DFT results

- rhombohedral In<sub>2</sub>TeSe in R3m, no. 160: r2SCAN+rVV10 calculated bandgap 0.4 eV
- tetragonal Cd<sub>2</sub>ZnTe<sub>3</sub> in I-4m2, no. 119: LDA+U Voigt–Reuss–Hill shear modulus 17.91 GPa, VRH Young's modulus 47.87 GPa, elastic constant C<sub>11</sub> 76.82 GPa, elastic constant C<sub>12</sub> 27.76 GPa, elastic constant C<sub>13</sub> 41.58 GPa
- trigonal In<sub>3</sub>GaSe<sub>3</sub>S in P3m1, no. 156, +1.5% biaxial strain in the (0001) plane: SevenNet-l3i5+D3(BJ) (machine-learned potential) strain-induced change in total energy 3.507 meV per atom, average in-plane normal stress (+ tensile, − compressive) 1.310 GPa
- rhombohedral CrFe<sub>3</sub>O<sub>6</sub> in R3, no. 146, -2% biaxial strain in the (0001) plane: PET-OMat-S (machine-learned potential) strain-induced change in total energy 9.142 meV per atom, average in-plane normal stress (+ tensile, − compressive) -6.988 GPa
- tetragonal HfZrO<sub>4</sub> in P-4m2, no. 115, +0.5% biaxial strain in the (001) plane: DFT (PBE) volume 11 Å³ per atom
- Cd2SSe in P3m1, -1.5% uniaxial strain along [0001]: Stillinger-Weber (force field) lowest optical-branch frequency at the BZ center (negative for an imaginary mode) 85.39 1/cm
- trigonal Au<sub>2</sub>In<sub>6</sub>Sn in P-3m1, no. 164, P-3m1 order with 17% unlike pairs: DFT (PBE) (remark: doubtful: it includes the strain energy of another functional's geometry) E<sub>rel</sub> (reference: P-3m1 ordering, 33% unlike pairs) -1.769 meV per atom
- cubic BaTiO3 in Pm-3m: MS2 calculated bandgap 2.0 eV; vs measured: band gap 3.41 eV (thermal gap from high-temperature equilibrium conductivity (above 600 C), conductivity minimum vs PO2)
- cubic Laves phase MgZn<sub>2</sub>, -2% biaxial strain in the (001) plane: revPBE mean density of states in a window of roughly ±0.2 eV centred on E<sub>F</sub> 0.233 states/eV per atom
- tetragonal AlNbO<sub>4</sub> in P-4m2, no. 115: DFT (PBEsol) formation energy from the elements -2.7 eV per atom
- rhombohedral PbSnBr<sub>6</sub> in R3, no. 146: hybrid DFT (HSE06) calculated bandgap 2.4 eV
- trigonal InYO<sub>3</sub> in P3m1, no. 156: DFT (PBEsol) static dielectric constant 24; vs measured: InYO3 (P63cm): static permittivity 10 (295 K, impedance spectroscopy)
- wurtzite CdSe, started as Cmc21: PET-MAD-S 1.6 (machine-learned potential) volume 29 Å³ per atom; vs measured: volume 28.05 Å³/atom (diffraction)
- tetragonal RbNaS in P4/nmm, no. 129: PBEsol+D3(BJ) volume 26 Å³ per atom; vs measured: volume 27.78 Å³/atom (diffraction)
- FePd3 in P4/mmm: DFT (PBEsol) (remark: not the ground state) mean density of states in a window of roughly ±0.2 eV centred on E<sub>F</sub> 0.789 states/eV per atom, average band velocity magnitude at E<sub>F</sub> 4.540 10⁵ m/s, spin polarization P close to the Fermi level -38.63 %, Voigt–Reuss–Hill shear modulus 77.68 GPa, VRH Young's modulus 206.1 GPa, elastic constant C<sub>11</sub> 339.6 GPa
- orthorhombic PbCdTe<sub>2</sub> in Pmn2<sub>1</sub>, no. 31: DFT-LDA calculated bandgap 0.7 eV
- trigonal CeCuGeH in P-3m1, no. 164, on the lattice of CeCuSnH: DFT (PBE) K<sub>0</sub> 44 GPa
- cubic RhCoCuAl in F-43m, no. 216: DFT (PBEsol) (remark: without LO-TO splitting) highest phonon wavenumber at q = 0 (without LO–TO splitting) 324 1/cm
- wurtzite MgO: PBE0 calculated minimum direct band gap 5.720 eV; vs measured: MgO (rocksalt, Fm-3m): band gap 7.5 eV (direct)
- Mg2CdZnTe4 in P3m1, P3m1 order with 10% unlike pairs: DFT (PBEsol) calculated density 4.748 g/cm³, ⟨d<sub>NN</sub>⟩ 2.736 Å, length of lattice vector a 4.486 Å, lattice parameter c 29.57 Å
- tetragonal CrVO<sub>4</sub> in I4<sub>1</sub>md, no. 109, +0.75% shear strain between [100] and [001]: DFT (PBE) net spin moment 0.5 μ_B/atom
- trigonal In<sub>2</sub>Ga<sub>3</sub>AlN<sub>6</sub> in P3m1, no. 156: DFT (r2SCAN) (remark: without LO-TO splitting) highest phonon wavenumber at q = 0 (without LO–TO splitting) 801 1/cm
- tetragonal SnP in I4mm, no. 107: BLYP (remark: doubtful: it includes the strain energy of another functional's geometry) formation energy from the elements 0.1 eV per atom
- monoclinic LaTa<sub>3</sub>O<sub>9</sub> in C2/m, no. 12, +1.6% uniaxial strain along [001]: DFT (PBEsol) length of lattice vector a 16.70 Å, b-axis length 5.519 Å, lattice parameter c 9.828 Å, calculated density 7.481 g/cm³, ⟨d<sub>NN</sub>⟩ 2.002 Å, d<sub>min</sub>(La–first shell) 2.590 Å
- tetragonal Sr<sub>3</sub>HfTiO<sub>7</sub> in I4mm, no. 107, -2.4% uniaxial strain along [100]: DFT (PBEsol) lattice parameter c 20.58 Å, calculated density 6.172 g/cm³, ⟨d<sub>NN</sub>⟩ 2.116 Å, d<sub>min</sub>(Ti–first shell) 1.940 Å, distance from titanium to the furthest atom in its first coordination sphere 2.010 Å, average lateral strain 0.507 %
- WZ InP, +4.5% uniaxial strain along [0001]: DFT (PBE) calculated minimum direct band gap 0.163 eV; vs measured: InP (P63mc): band gap 1.42 eV (nanostructure, 300 K, photoluminescence)
- hexagonal La<sub>2</sub>LuAlO<sub>6</sub> in P-6m2, no. 187: PBEsol0 calculated bandgap 5.5 eV
- trigonal Tl<sub>2</sub>MnNb<sub>6</sub>O<sub>18</sub> in P-3m1, no. 164: DFT (r2SCAN) maximum local spin moment 2.790 Bohr magnetons
- orthorhombic TaNbSiGe in Pmm2, no. 25, at 1.5 GPa: DFT (PBEsol) distance from silicon to the furthest atom in its first coordination sphere 3.196 Å, dilatation ΔV/V -0.844 %
- tetragonal RbN<sub>3</sub> in P4/mmm, no. 123: DFT (r2SCAN) hole effective mass (harmonic mean over directions) 2.096 m₀
- HfO2 in P42/nmc: PET-MAD-S 1.6+D3(BJ) (machine-learned potential) elastic constant C<sub>44</sub> 21.78 GPa, Poisson's ratio (Hill) 0.345; vs measured: HfO2 (phase not stated): Poisson's ratio 0.25 (bulk value)
- monoclinic La<sub>4</sub>AgGaO<sub>8</sub> in C2/m, no. 12: DFT (PBEsol) (remark: doubtful) hole effective mass (harmonic mean over directions) 0.927 m₀